Simulation summary

Crystal & Space group & measured & Method & Mass density [g/cm³] & Average nearest-neighbor distance [Å] & a-axis length [Å] & Lattice parameter c [Å] & Average distance from the Cr site to its 6 nearest neighbors [Å] \\
\hline
1T-chromium ditelluride & P-3m1, No. 164 & a = 3.79, c = 6.1 Å (1T, quoted from earlier experiment) & rVV10 & 6.379 & 2.723 & 3.871 & 6.164 & 2.723 \\